PBE+D3(BJ) gives an ultrathin sheet of trigonal TiS2 (No. 164) (thickness 1 layer) a ⟨dNN⟩ of 2.415 Å, a geometric thickness (center to center of the outermost atoms) of 2.866 Å and a cell length a of 3.367 Å.

DFT-LDA gives the (010) facet of orthorhombic IrPtSi2 (No. 26) (12.0 Å thick film) (remark: doubtful: it includes the strain energy of another functional's geometry) a surface formation energy of 2.71 J/m^2.

HSEsol predicts that an ultrathin sheet of Cr2O2BrCl has a net magnetic moment μ of 1.00 Bohr magnetons per atom.

In the lab, Si0.5Ge0.5 (alloy, amorphous) shows an optical gap of 1.45 eV (film, hydrogenated a-Si,Ge:H, about 50 at.% Ge, glow discharge, Tauc plot). HSE06@PBE predicts that the (10-10) surface of wurtzite SiGe (P63mc) (6.8 Å film, hydrogen-capped) has a theoretical energy gap of 1.71 eV.

DFT-LDA gives a neutral H interstitial in HfGeO4 (Cmmm) (24-atom cell, from the pure elements) (remark: doubtful: it includes the strain energy of another functional's geometry) a formation energy E_f of 0.26 eV.

DFT-LDA gives the (110) facet of monoclinic AuInSn (No. 12) (10.7 Å thick film) a D(E) averaged from about 0.2 eV below to about 0.2 eV above EF of 0.470 states/eV per atom.

In the lab, SrTiO3 (Pm-3m) shows a band gap of 3.3 eV (perovskite). PBE+U predicts that cubic SrTiO3 (Pm-3m) has a theoretical largest gap near EF of 1.915 eV and a theoretical energy gap between occupied and unoccupied states of 1.915 eV.

DFT (PBE) predicts that neutral antisite Zn on the Cd sublattice in orthorhombic CdZn3S2Se2 (No. 35) (pure-element reservoirs, 32-atom supercell) (remark: doubtful: it includes the strain energy of another functional's geometry) has a formation energy E_f of -0.57 eV.

DFT (PBE) gives monoclinic ordered CdAs0.5P1.5 (No. 5) a theoretical largest gap near EF of 0.786 eV and a theoretical energy gap between occupied and unoccupied states of 0.786 eV.

DFT (PBEsol) predicts that the (110) surface of chalcopyrite CuAlS2 (I-42d) (5.7 Å film) has an electron affinity χ of 4.63 eV.

DFT (PBEsol) gives the (010) facet of monoclinic NbVO5 (No. 8) (7.4 Å thick film) an ionization energy of 6.96 eV.

When HgTe (F-43m) is measured, the ionisation energy is 5.5 eV (photoelectric threshold). DFT (PBE) predicts that the (10-10) facet of cinnabar HgTe (No. 152) (14.9 Å thick film) has an ionization energy of 5.15 eV.

DFT (PBEsol) gives the (11-20) facet of trigonal WMoC (No. 156) (7.6 Å thick film) a D(E) averaged from about 0.2 eV below to about 0.2 eV above EF of 0.720 states/eV per atom.

HSE06@PBE gives the (110) facet of orthorhombic ordered Ge0.5Si0.5O2 (No. 20) (5.1 Å thick film) a theoretical energy gap of 6.10 eV.

In the lab, MnO (R-3m) shows an ordered moment of 4.61 μB (for Mn, 2 K, neutron powder diffraction). In the lab, MnO (Fm-3m) shows a band gap of 3.9 eV. HSEsol gives rhombohedral MnO (No. 166) a theoretical largest gap near EF of 2.846 eV, a theoretical energy gap between occupied and unoccupied states of 2.846 eV and a highest spin magnetic moment among all atomic sites of 4.511 Bohr magnetons.

DFT (PBEsol) gives O at the N position (site 2 of 4) in orthorhombic Hf3Nb5N8 (No. 25) (substitution level 1/16) a cell length a of 3.013 Å, a lattice parameter b of 10.98 Å, a lattice parameter c of 5.224 Å, a doped-site bond distance d_avg, averaged over the 6 nearest neighbours of 2.253 Å and a volume change per atom of 0.171 %.

HSE06@PBE gives the (010) facet of orthorhombic Ga3P2As (No. 44) (5.8 Å thick film) a theoretical energy gap of 0.73 eV.

DFT (PBE) gives a film, in (100) orientation, of SiO2 (t ≈ 8 Å, outermost O atoms replaced with Se) an E_vac − EF of 3.65 eV.

DFT (PBE) predicts that calcite-type TiBO3 (No. 167) has an E_form of -2.60 eV atom⁻¹.

SevenNet-0 (machine-learned potential) predicts that monoclinic HfZrTiGeO8 (No. 3) has a B0 of 171 GPa.

DFT (PBEsol) predicts that cubic ordered Na0.25Li0.75Cl (No. 221) has a B0 of 33 GPa.

DFT (r2SCAN) gives a neutral O vacancy (next to 1 Al) in trigonal MgAl2TiO6 (No. 164) (supercell of 40 atoms) a maximum atomic displacement in the host lattice of 0.117 Å.

DFT (PBE) gives hexagonal LaAgO2 (No. 194) a cell length a of 3.841 Å, a lattice parameter c of 12.36 Å, a mass per unit volume of 5.864 g/cm3, a ⟨dNN⟩ of 2.152 Å and a min. internuclear distance of 2.053 Å.

Measurements on In0.5Al0.5N (alloy, wurtzite, P63mc) find an optical gap of 2.56 eV (film, sputtered on sapphire, degenerate n-type 10^20-10^21 cm-3, Burstein-Moss shifted). DFT-LDA predicts that the (110) facet of tetragonal ordered In0.5Al0.5N (No. 122) (9.9 Å thick film) has a theoretical energy gap of 1.09 eV.